DFT results

## TaNbO5 [P2/m]
GGA-PBEsol results
hole mass (harmonic mean over directions): 1.747 m_e

## TaW [Cmmm], under uniaxial strain of -3% in the [100] direction
PET-OMAD-S (machine-learned potential) results
lowest optical phonon at the zone centre (negative if imaginary): 127.8 cm⁻¹

## Co4GeSi3 [P21], at 2.5 GPa
GGA-PBEsol results
density of states within about 0.4 eV of the Fermi level: 0.385 states/eV per atom

## B2 YZn [Pm-3m]
GGA-PBE results
volume: 22.9 Å³/atom
measured: volume 22.56 Å³/atom (diffraction)

## AsGa₂P [Pmn2₁], under biaxial strain of +2% in the (001) plane
r2SCAN meta-GGA results
hole mass (harmonic mean over directions): 0.170 m_e
energy relative to the unstrained cell: 6.996 meV/atom
mean in-plane stress, positive in tension: 2.553 GPa

## La₂NiO₆Sn [P2₁/c]
GGA-PBE results
volume: 13.3 Å³/atom

## INNa₄ [P6̄m2]
PBE0 results
theoretical smallest direct gap: 0.617 eV

## HgZnBiBr [P3m1]
GGA-PBE results
volume: 35.5 Å³/atom